First-principles data

At the SevenNet-0 (machine-learned potential) level, cubic potassium metaniobate shows a formation energy of -2.47 eV/atom. In experiments on KNbO3 (orthorhombic perovskite, Amm2), the formation enthalpy is -2.769 eV/atom (powder, 298 K, oxide melt solution calorimetry with thermochemical cycle).
According to PET-OMat-S (machine-learned potential), CoRu [Pmma, #51] has a formation energy of 0.10 eV/atom.
At the GGA-PBEsol level, Ti2CO [P4/mmm] shows a formation energy of -1.82 eV/atom.
At the PET-OMat-S (machine-learned potential) level, HMgPSr [P-6m2, #187] (remark: doubtful: the cell's symmetry or starting geometry may have kept it from a lower structure) shows a formation energy of -0.78 eV/atom.
At the rMS-RPBEl level, Al2Hf3Ti3 [Pmm2, #25] ((1+1) SL) (remark: doubtful: it includes the strain energy of another functional's geometry) shows a formation energy of -0.21 eV/atom.
At the SevenNet-0 (machine-learned potential) level, Nb3Ta3Zn2 [R-3, #148] ((2+2) SL) shows a formation energy of 0.00 eV/atom.
At the rMS-RPBEl level, a nanosheet of GaNi3Te2 (remark: doubtful: it includes the strain energy of another functional's geometry) shows a formation energy of -0.35 eV/atom.
At the r2SCAN+D3(BJ) level, Zr2TeSeS2 [Pm] (1 + 1 superlattice) shows a formation energy of -1.58 eV/atom.
At the MACE-MPA-0 (machine-learned potential) level, ZrGeO4 [Cmmm] shows a formation energy of -2.56 eV/atom.
At the N12 level, Y10CP [R-3m] (1 + 1 superlattice) (remark: doubtful: it includes the strain energy of another functional's geometry) shows a formation energy of -0.25 eV/atom.
At the GGA-PBEsol level, B6Co2HfTi [C2/m, #12] ((2+2) SL) shows a formation energy of -0.78 eV/atom.
At the HSE level, Ge3SiTaZr [Pmm2, #25] ((1+1) SL) shows a formation energy of -0.31 eV/atom.
At the vdW-DF2 level, Ga2IrRu [Fm-3m, #225] (remark: doubtful: it includes the strain energy of another functional's geometry) shows a formation energy of -0.09 eV/atom.
According to MACE-MPA-0 (machine-learned potential), Pd4TiZr [Cmmm, #65] has a formation energy of -0.68 eV/atom.
According to GGA-PBEsol, InO3Sb [R3c, #161] has a formation energy of -1.43 eV/atom.
According to HSE, SSe2TeZn4 [I-4, #82] ((1+1) SL) has a formation energy of -0.80 eV/atom.